Computed values

Calculations on NbSi (space group Immm, orthorhombic) with r²SCAN yield a bulk modulus K of 172 GPa.

Calculations on Zr2InC MAX phase (space group P63/mmc) with r²SCAN yield a bulk modulus K of 127 GPa. As measured, it has a bulk modulus of 127 GPa (MAX phase).

With r²SCAN, we obtain for KNaMg₂Si₄O₁₀F₂ (space group C2/m, monoclinic) a bulk modulus K of 74 GPa.

Calculations on monoclinic LiMnO₂ with r2SCAN+U yield a bulk modulus K of 111 GPa.

With r²SCAN, we obtain for Zr₄C₃ (space group C2/m, monoclinic) a bulk modulus K of 181 GPa.

With r²SCAN, we obtain for Ba3MgTaNbO9 (space group P3m1) a bulk modulus K of 144 GPa.

Calculations on ZnMoO4 (space group P-1) with r2SCAN+U yield a bulk modulus K of 73 GPa.

With r²SCAN, we obtain for low-temperature Ag₇PS₆ argyrodite a bulk modulus K of 49 GPa.

With r²SCAN, we obtain for ZrP₂ (space group Pnma, orthorhombic) a bulk modulus K of 131 GPa.

With r2SCAN+rVV10, we obtain for InHf3N2 (space group P63/mmc) a bulk modulus K of 188 GPa.

With r²SCAN, we obtain for CoGa₂ (space group Fddd, orthorhombic) a bulk modulus K of 112 GPa.

Calculations on BaGe (space group Cmcm) with r2SCAN+rVV10 yield a bulk modulus K of 35 GPa.

Calculations on ZnAlBS₄ (space group I-4, tetragonal) with r²SCAN yield a bulk modulus K of 69 GPa.

Calculations on Ti5CN4 (space group R-3m) with r2SCAN+rVV10 yield a bulk modulus K of 294 GPa.

Calculations on rock-salt YTe with r²SCAN yield a bulk modulus K of 66 GPa. In the lab, YTe (Fm-3m) shows a bulk modulus of 67 GPa (powder, high-pressure energy-dispersive XRD).

Calculations on Ta₅Nb₄ (space group Fmmm, orthorhombic) with r²SCAN yield a bulk modulus K of 191 GPa.